Lu$_2$AsBi (P4/nmm, No. 129)
functional: GGA-PBEsol
remark: without LO-TO splitting
highest zone-center phonon frequency: 222 cm-1

MgVBr$_6$ (R$\bar{3}$, No. 148)
functional: r²SCAN
formation energy: -1.27 eV/atom

Ca$_2$ZnSn$_2$ (C2/m, No. 12)
functional: SG4
density of states within about 0.2 eV of the Fermi level: 0.358 states/eV per atom

vanadium digermanide (I4/mmm, No. 139)
functional: PET-OMat-S (machine-learned potential)
volume: 14.9 Å³/atom

defect chalcopyrite manganese selenogallate, spins parallel
functional: GGA-PBEsol
net magnetic moment: 0.71 μB/atom

hexagonal hafnium diboride
functional: AM05
volume: 9.7 Å³/atom
lab value: volume = 9.90 Å³/atom (diffraction)

VRe (Imma), on the lattice of VCr
functional: GGA-PBEsol
density of states within about 0.2 eV of the Fermi level: 0.499 states/eV per atom
mean Fermi velocity: 6.617 10⁵ m/s
shear modulus (Hill average): 214.3 GPa
Young's modulus (Hill average): 563.5 GPa
Poisson's ratio (Hill average): 0.315
longitudinal speed of sound in a polycrystal: 6.932 km/s

Ta4AlGa (Cmmm)
functional: r²SCAN
density: 13.23 g/cm³
mean distance to the nearest neighbour: 2.822 Å
lattice constant a: 4.839 Å
lattice constant b: 8.804 Å
lattice constant c: 4.836 Å
mean distance from the Ta site to its 9 nearest neighbours: 2.840 Å

1T-palladium diselenide (P$\bar{3}$m1, No. 164)
functional: LDA (VWN)
density of states within about 0.2 eV of the Fermi level: 0.417 states/eV per atom
mean Fermi velocity: 5.464 10⁵ m/s

NaHgF$_3$ (R3c, No. 161)
functional: B3PW91
volume: 15.5 Å³/atom

SrCa2MoN4 (Pmn21), at 8 GPa
functional: GGA-PBEsol
volume: 13.9 Å³/atom

Nb$_2$RuIrO$_8$ (Imm2, No. 44), +0.5% biaxial strain in the (001) plane
functional: TM
density of states within about 0.4 eV of the Fermi level: 0.225 states/eV per atom
spin polarisation near the Fermi level: -29.61 %
largest spin moment on one atom: 0.650 μB
energy relative to the unstrained cell: 0.543 meV/atom
mean in-plane stress, positive in tension: 1.947 GPa

Y2AsPO6 (R3m)
functional: GGA-PBEsol
remark: doubtful
hole mass (harmonic mean over directions): 6.648 m_e

scheelite strontium tungsten oxide, +3% shear strain between [001] and [100]
functional: HSE
computed band gap: 5.95 eV

CdSc2O4 (Fd-3m), at 4 GPa
functional: GGA-PBEsol
mean electron effective mass: 0.36 m_e

Cu$_2$HgGeS$_2$Te$_2$ (C2, No. 5)
functional: r²SCAN
density: 6.221 g/cm³
mean distance to the nearest neighbour: 2.406 Å
lattice constant a: 12.53 Å
lattice constant b: 5.843 Å
lattice constant c: 5.847 Å
β of the conventional cell: 116.1 °

S4 Se1 Sn3 Te1, freestanding sheet
functional: rSCAN
remark: doubtful
mean electron effective mass: 0.35 m_e

lutetium orthoaluminate (R3m, No. 160)
functional: Hartree-Fock
median energy of the optical transitions: 20.89 eV

AgAl$_2$S$_4$ (P$\bar{4}$2m, No. 111)
functional: r²SCAN
density of states within about 0.2 eV of the Fermi level: 0.614 states/eV per atom
shear modulus (Hill average): 15.45 GPa
Young's modulus (Hill average): 41.64 GPa
elastic constant C11: 63.88 GPa
elastic constant C12: 52.85 GPa
elastic constant C13: 29.96 GPa

lutetium polonide (R$\bar{3}$m, No. 166)
functional: TM
formation energy: -0.72 eV/atom

SrPtI$_6$ (R$\bar{3}$m, No. 166)
functional: PET-OMat-S+D3(BJ) (machine-learned potential)
lowest optical phonon at the zone centre (negative if imaginary): -43.96 cm⁻¹

MgPbS$_2$ (Pmc2$_1$, No. 26)
functional: SevenNet-l3i5 (machine-learned potential)
remark: without LO-TO splitting
highest zone-center phonon frequency: 320 cm-1

Zr5NbSi4 (P4/m)
functional: r²SCAN
density: 6.023 g/cm³
mean distance to the nearest neighbour: 2.619 Å
lattice constant a: 6.988 Å
lattice constant c: 3.734 Å
mean distance from the Nb site to its 4 nearest neighbours: 2.759 Å

TiSnTaSe$_6$ (P3m1, No. 156)
functional: HSE
remark: doubtful: it includes the strain energy of another functional's geometry
formation energy: -0.82 eV/atom

Y2RuCo3 (R-3m)
functional: DFT-LDA
remark: doubtful
formation energy: -0.27 eV/atom

CdSnSi$_2$O$_6$ (R$\bar{3}$, No. 148)
functional: r²SCAN+rVV10
volume: 12.2 Å³/atom

FeCoPd6 (P4/mmm), at 10 GPa
functional: MS-PBEl
net magnetic moment: 0.91 μB/atom

MgAu2SiS2Se2 (C2)
functional: r²SCAN
remark: without LO-TO splitting
highest zone-center phonon frequency: 489 cm-1

Y2TiIrSi2 (P-4m2), on the lattice of Y2TiCoSi2
functional: r²SCAN
density of states within about 0.2 eV of the Fermi level: 1.075 states/eV per atom

FeC$_4$O$_4$ (Ibam, No. 72), +1% uniaxial strain along [100]
functional: r²SCAN+rVV10
remark: doubtful
mean electron effective mass: 6.64 m_e

orthorhombic potassium metaaluminate, +1.6% biaxial strain in the (001) plane
functional: DD-r²SCANH
computed band gap: 8.05 eV

SrGeF (R-3m), +6.75% shear strain between [1-100] and [11-20]
functional: DSH
computed smallest direct gap: 1.022 eV